DFT results

1. Nb3Co4Cu (space group I4/mmm): MACE-MPA-0 (machine-learned potential) lowest optical phonon at the zone centre (negative if imaginary) 97.69 cm⁻¹
2. Ga2AlNSb2 (space group Imm2): r²SCAN density 5.529 g/cm³, mean distance to the nearest neighbour 2.203 Å, lattice constant a 3.868 Å, lattice constant b 11.94 Å, lattice constant c 5.513 Å, mean distance from the N site to its 4 nearest neighbours 2.034 Å
3. BaSrAg4Ge2Si2 (space group Amm2): r²SCAN longest distance from Ba to its first shell of neighbours 3.522 Å
4. hcp Co (space group P63/mmc), +1% uniaxial strain along [1-100]: mBEEF volume 10 Å³/atom; vs observed: unstrained Co (P63/mmc): volume = 11.07 Å³/atom (diffraction)
5. LaZnSn2 (space group P4/nmm), at the lattice parameters of YZnSn2: r2SCAN-L density of states within about 0.2 eV of the Fermi level 0.379 states/eV per atom
6. Ge3Si2C3 (space group Fmm2): HSE12+SOC volume 13 Å³/atom
7. Al2At3 (space group I4_1/amd): HSE06 (remark: doubtful) energy of formation -0.2 eV/atom
8. Au3Ag (space group I4/mmm): r²SCAN density of states within about 0.2 eV of the Fermi level 0.262 states/eV per atom, mean Fermi velocity 12.86 10⁵ m/s, Drude plasma energy (mean over directions) 8.318 eV, Drude plasma energy (in the basal plane) 8.221 eV, Drude plasma energy (along c) 8.508 eV, resistivity times mean free path, ρλ (mean over directions) 9.678 10⁻¹⁶ Ω m²
9. ZrTiV4Mo6 (space group C2/m): PET-OMat-S (machine-learned potential) energy of formation 0.0 eV/atom
10. dipotassium hexafluorostannate (space group P-31m): r²SCAN static permittivity 5
11. LuAl (space group Pm-3m), uniaxially strained by +1.6% along [001]: HSE06 volume 22 Å³/atom
12. Ti3GaB (space group Pm-3m): optB88-vdW (remark: without LO-TO splitting) top optical phonon 708 cm-1
13. KMgAuSe2 (space group P2/c): optB86b-vdW volume 27 Å³/atom
14. MgSc4Zr (space group P4/mmm): rMS-RPBEl volume 25 Å³/atom
15. NbIrGe (space group P-6m2): rSCAN density of states within about 0.2 eV of the Fermi level 0.275 states/eV per atom, mean Fermi velocity 4.583 10⁵ m/s
16. Y3Sc2GaN6 (space group C2/m): GGA-PBEsol lowest optical phonon at the zone centre (negative if imaginary) -175.8 cm⁻¹
17. In2B3P3As2 (space group R3m): HSE06 calculated band gap 0.0 eV
18. CuHg2GaSe4 (space group I-4): AM05 energy of formation -0.4 eV/atom
19. BaAu (space group P6_3/mmc): LDA volume 37 Å³/atom; vs observed: BaAu (Pnma): volume = 32.83 Å³/atom (diffraction)
20. K2NiF4-type calcium orthosilicate, (100) plane strained biaxially by +2%, remaining dimensions unchanged: PBE0 (remark: without LO-TO splitting) top optical phonon 729 cm-1
21. ThSiSe (space group I4/mmm): GGA-PBEsol volume 23 Å³/atom
22. Ag4Zn2Ga (space group Cmmm): HSE06 calculated band gap 0.0 eV
23. Ga2AlSb3 (space group C222): GGA-PBEsol lowest optical phonon at the zone centre (negative if imaginary) 51.20 cm⁻¹, mean lattice thermal conductivity at 300 K 27.72 W/(m K), mean lattice thermal conductivity at 300 K with a single isotope of each element 28.30 W/(m K)
24. V4ZnSnC2 (space group P-6m2): HSE06 volume 12 Å³/atom